First-principles data

Compound & Space group & System & Method & Computed band gap [eV] & observed \\
\hline
AlAs (aluminum arsenide) & - & - & HSE & 2.13 & band gap = 2.2 eV (298 K) \\
In2GaN3 & P-3m1 & - & LDA & 0.28 & - \\
LiAsCl$_{6}$ & R$\bar{3}$ & - & SCAN & 1.45 & - \\
NaCl-type BaTe & - & - & GGA-PBE & 1.36 & - \\
BN & P$\bar{6}$m2 & +3% biaxial strain in the (0001) plane & GW (G₀W₀@PBE) & 5.69 & unstrained BN (P-6m2): optical gap = 6.04 eV (deep-UV cryogenic micro-photoluminescence of the exciton) \\
perovskite KMgF3 & Pm-3m & - & GGA-PBEsol & 7.12 & - \\
ZrP2 & P6/mmm & - & r2SCAN+SOC & 0.00 & - \\
TiSiC$_{2}$ & P3m1 & -2% uniaxial strain along [0001] & HSE & 1.76 & - \\
ZnSe (zinc selenide) & - & - & HSEsol & 2.38 & band gap = 2.8 eV (0 K) \\
rhombohedral KNbO3 & R3m & - & GW (G₀W₀@PBE) & 3.45 & - \\
RuAgCu$_{2}$ intermetallic & P4/mmm & - & GGA-PBEsol & 0.00 & - \\
dyscrasite (Ag$_{3}$Sb) & Pmm2 & - & GGA-PBEsol & 0.00 & Ag3Sb (phase not stated): band gap = 0 eV (metallic, no gap) \\
SnGe & F-43m & +1.5% biaxial strain in the (001) plane & GGA-PBEsol & 0.00 & - \\
rutile MgF$_{2}$ & - & +1% uniaxial strain along [001] & PBE+D3(BJ) & 6.95 & unstrained MgF2 (P42/mnm): band gap = 12.4 eV (reflectance) \\
B$_{3}$As$_{2}$Sb & P3m1 & - & GW (G₀W₀@PBE) & 1.13 & - \\
fcc Ca & - & +4.5% shear strain between [001] and [110] & vdW-DF & 0.00 & unstrained Ca (fcc, Fm-3m): band gap = 0 eV (a metal, no gap) \\
KLaS$_{2}$ (potassium lanthanum sulfide) & R$\bar{3}$m & +1.5% biaxial strain in the (0001) plane & HSE06@PBE & 3.62 & KLaS2 (R-3m): optical gap = 3.82 eV (at room temperature, from the photoluminescence excitation spectrum, on a lightly Eu-doped single crystal) \\
fluorite CeO$_{2}$ & - & +2% uniaxial strain along [111] & HSE & 3.57 & unstrained CeO2 (Fm-3m): band gap = 3.19 eV \\
RbScS2 & R-3m & - & HSE & 2.75 & - \\
InBr (indium bromide) & Cmcm & - & GW (G₀W₀@PBE) & 1.35 & band gap = 2.13 eV (an indirect exciton gap, at 2 K, by wavelength-modulated absorption, on a single crystal) \\
FeSi-type OsSi & - & - & GW (G₀W₀@PBE) & 0.83 & band gap = 0.34 eV (cubic) \\
tetragonal LaC2 & I4/mmm & at 4 GPa & GGA-PBE & 0.00 & LaC2 (tI6 (CaC2 type), I4/mmm) at ambient pressure: band gap = 0 eV (a metal, no gap) \\
rock-salt CaSe & - & at 3 GPa & GW (G₀W₀@PBE) & 3.38 & CaSe (NaCl type, Fm-3m) at ambient pressure: band gap = 3.85 eV (single crystal, 2 K, indirect, X conduction band to Gamma valence band) \\
MgO (magnesium oxide) & - & +4.5% shear strain between [001] and [110] & HSE06@PBE & 6.28 & unstrained MgO (Fm-3m): band gap = 7.83 eV \\
AlBAs$_{2}$ & P$\bar{4}$m2 & +2% biaxial strain in the (001) plane & HSE06@PBE & 1.36 & - \\
AlBP$_{2}$ & P$\bar{4}$m2 & at 5 GPa & r²SCAN & 0.82 & - \\
antifluorite Na$_{2}$O & - & - & GW (G₀W₀@PBE) & 3.76 & - \\
BeZnS$_{2}$ (beryllium zinc sulfide) & P6$_{3}$mc & - & HSE06@PBE & 3.95 & - \\
stishovite (SiO$_{2}$) & P4$_{2}$/mnm & - & GW (G₀W₀@PBE) & 7.94 & optical gap = 8.75 eV (single crystal, 290 K, optical absorption threshold) \\
half-Heusler LuNiSb & - & - & LDA & 0.22 & - \\
alpha-Li$_{2}$O & - & - & GW (G₀W₀@PBEsol) & 7.38 & band gap = 8.0 eV \\
zinc-blende ZnS & F-43m & at 10 GPa & GW (G₀W₀@PBEsol) & 3.84 & ZnS (sphalerite, F-43m) at ambient pressure: band gap = 3.6 eV (at Γ) \\